Calculated properties

Crystal	Space group	System	observed	Method	Remark	Result
TiTa2Nb5	I4/mmm	neutral Ti-on-Nb antisite (next to 8 Nb), 32-atom cell	-	PBEsol	-	density of states within about 0.4 eV of the Fermi level 1.518 states/eV per atom
intermetallic CaLa2Ir	R-3m, rhombohedral	-	-	PBEsol	-	formation energy -0.36 eV per atom
Cd2Hg2SeTe3	Amm2	neutral Se-on-Hg antisite, 32-atom cell, from the pure elements	-	TPSS	doubtful: it includes the strain energy of another functional's geometry	formation energy 1.27 eV
Hf4N (hafnium nitride)	Cmmm, orthorhombic	-	-	optB86b-vdW	-	density of states within about 0.4 eV of the Fermi level 0.637 states/eV per atom
intermetallic CaRhBi2	P4/nmm, tetragonal	-	-	PBEsol	-	lowest optical phonon at the zone centre (negative if imaginary) 37.24 cm⁻¹
MgF2	Pbcn	-	MgF2 (P42/mnm): band gap 12.4 eV (reflectance)	GW (G₀W₀@PBEsol)	-	calculated smallest direct gap 11.39 eV
intermetallic CaSn2Bi2	P2_1/m, monoclinic	-	-	r²SCAN	-	density of states within about 0.4 eV of the Fermi level 0.396 states/eV per atom
Sc4As2PSe	P4/mmm, tetragonal	-	-	HSE06	-	density of states within about 0.4 eV of the Fermi level 0.189 states/eV per atom; shear modulus (Hill average) 66.34 GPa; Young's modulus (Hill average) 162.1 GPa; highest zone-centre vibration of the computed cell 286.9 cm⁻¹; energy of mixing from Sc4As3Se and Sc4P3Se in the Pm-3m structure 6.308 meV/atom; Poisson's ratio (Hill average) 0.221
Co2Pt2Cu	Imm2	(010) surface, 3.6 Å film	-	PBEsol	-	surface energy 2.19 J/m²
NaAuPbSe2 (sodium gold lead selenide)	P-1, triclinic	neutral Au self-interstitial, 30-atom supercell, referenced to the pure elements	-	HSE06	doubtful: it includes the strain energy of another functional's geometry	formation energy 1.68 eV
CsNa2CuO2 (cesium sodium copper oxide)	I4/mmm, tetragonal	neutral Cs monovacancy, 30-atom supercell, referenced to the pure elements	-	MACE-MPA-0+D3(BJ) (machine-learned potential)	-	formation energy 1.17 eV
intermetallic HfMoGa6	P4/mmm, tetragonal	neutral antisite Ga on the Mo sublattice, 32-atom supercell	-	rev-vdW-DF2	-	density of states within about 0.4 eV of the Fermi level 0.364 states/eV per atom
intermetallic ZnSn2	Fm-3m, cubic	Hg on the Zn site, site fraction 1/8	-	r²SCAN	doubtful	density of states within about 0.4 eV of the Fermi level 0.324 states/eV per atom
Y3PdAg2	P-3m1	Pt substituting for Pd, 1 in 6	-	PET-OMAD-S (machine-learned potential)	-	substitution energy -0.79 eV
protactinium(IV) chloride	I4_1/amd, tetragonal	(001) facet, 9.4 Å slab	-	HISS	-	largest spin moment on one atom 0.915 μB
Ti2Ag3	P4/nmm	(100) surface, 6.7 Å film	-	PBEsol	-	work function 3.86 eV
ruthenia	C2/m, monoclinic	(100) facet, 13.8 Å slab	-	r²SCAN	-	density of states within about 0.2 eV of the Fermi level 0.556 states/eV per atom
In4Ga2N5As	P1	Si substituting for Ga (4-fold site), 1 in 4	-	r²SCAN	-	lattice constant a 3.522 Å; lattice constant b 5.825 Å; lattice constant c 9.354 Å; mean distance from the doped site to its 4 nearest neighbours 1.840 Å; change in volume per atom -0.658 %
Mg2ZnWO6 (magnesium zinc tungsten oxide)	R3, rhombohedral	Ca on the Mg site (site 2 of 2), site fraction 1/8	-	r2SCAN+rVV10	-	substitution energy -0.38 eV
Ca4Y3ScTe8	R-3m	neutral Sc interstitial, 32-atom cell	-	HISS	-	density of states within about 0.4 eV of the Fermi level 0.372 states/eV per atom
MgTi5N6	C2/m	-	-	HSE12s	-	calculated band gap 0.00 eV
Hf6MoAl	C2/m	neutral Al-on-Hf antisite (12-fold site), 32-atom cell, from the pure elements	-	PET-OMat-S (machine-learned potential)	-	formation energy -0.81 eV
ordered BiOBr0.5I0.5	-	neutral antisite I on the Br sublattice in a sheet, 24-atom supercell	-	HSE06	doubtful	electron affinity 4.68 eV
barium orthovanadate	R-3m, rhombohedral	Zr on the Ba site (6-fold site), 16.7% Zr-doped	-	MS1	-	net spin moment of the cell 2 μB